Calculated properties

Compound	Symmetry	Case	experimental value	Theory	Remark	Result
NiFe	Pm-3m	-	NiFe (alloy, Fm-3m): saturation moment per atom = 1.64 μB (magnetic induction)	PBEsol	-	total magnetic moment per atom 1.7 μ_B/atom
Ag2Cu5	C2/c	-	-	r2SCAN	-	E_f 0.1 eV per atom
Hf4InC2As	P-6m2	-	-	LDA	-	V/N 16 A^3/atom
ZnCrSi4O10	P4/ncc	-	-	PBEsol	-	maximum site-projected spin moment 3.168 μ_B
ordered Hf0.2Zr0.8N	I4/mmm	-	-	LDA (VWN)	-	calculated band gap Eg 0.0 eV
Ca2LuRuO6	C2/m	-	-	HSE06	-	maximum site-projected spin moment 2.211 μ_B
NaMoGa2F6	Fm-3m	-	-	HSE06	-	V/N 16 A^3/atom
C14H10N4S4	C2/m	-	-	r2SCAN+D3(BJ)	-	average S-site bond length (first coordination sphere) 1.696 Å
Ca4Sn2S3O5	Pm	+0.5% biaxial strain in the (001) plane	-	HSE06	-	calculated smallest direct gap 1.896 eV; total energy per atom referenced to zero strain 0.333 meV atom⁻¹; average in-plane stress (tensile positive) 0.768 GPa
La4PdO7	C2/m	-4.5% [100] uniaxial strain	-	HSE06	-	calculated smallest direct gap 2.319 eV
Mn5Ga	Cmmm	-	-	LDA	-	total magnetic moment per atom 0.5 μ_B/atom
geikielite (MgTiO3)	R-3	-4.5% [0001] uniaxial strain	unstrained MgTiO3 (geikielite, R-3): band gap = 3.7 eV	B3PW91	-	calculated smallest direct gap 5.628 eV
Mn3Co4Ga	P4/mmm	-	-	PBEsol	-	V/N 11 A^3/atom
NaPbCoH6	Cm	-	-	MGGAC	doubtful	electron band mass 0.84 m₀
ordered GaP0.5As0.5	R-3m	-	-	SCAN+rVV10	-	V/N 21 A^3/atom
HgTe	P6422	-	HgTe (F-43m): shear modulus = 14.7 GPa, Young's modulus = 39.4 GPa (290 K, Hill average from single-crystal stiffnesses)	Stillinger-Weber (force field)	-	VRH shear modulus G 6.65 GPa; Young's modulus E in the Hill approximation 19.14 GPa; elastic tensor component C11 57.46 GPa; elastic tensor component C12 42.05 GPa; elastic tensor component C13 56.03 GPa; elastic tensor component C33 91.27 GPa
Ti2Fe	I4/mmm	-	-	r2SCAN	-	cell length a 2.975 Å; unit cell dimension c 9.539 Å; density 5.961 g/cm3; average nearest-neighbor distance ⟨dNN⟩ 2.555 Å; smallest first-neighbour distance of iron 2.555 Å; maximum first-shell Fe–neighbour separation r_max 2.555 Å
Cu2HgO3	C2/m	-	-	MACE-MPA-0 (machine-learned potential)	-	softest optical mode frequency at q = 0 (negative if unstable) -110.3 cm-1
Nb8Co4SnSb3	Cm	under biaxial strain of -1.2% in the (100) plane	-	r2SCAN	-	calculated band gap Eg 0.0 eV
ScSe3	Cmcm	-	-	rev-vdW-DF2	-	E_f -1.1 eV per atom
chalcopyrite CdSnP2	I-42d	-	-	r2SCAN	-	V/N 26 A^3/atom
Ni5GaP	P4/mmm	-	-	HSE06	-	elastic tensor component C33 318.4 GPa; elastic tensor component C44 107.3 GPa; Poisson's ratio (Hill) 0.289; polycrystalline longitudinal sound velocity 6.351 km s⁻¹; speed of sound (shear waves, polycrystal) 3.462 km s⁻¹; Debye temperature (elastic) 513.4 K
Ru3CuAl2	P3m1	-	-	PBEsol	-	softest optical mode frequency at q = 0 (negative if unstable) 59.22 cm-1
Mg5MnPt6	Immm	-	-	LDA	not the ground state	total magnetic moment per atom 0.4 μ_B/atom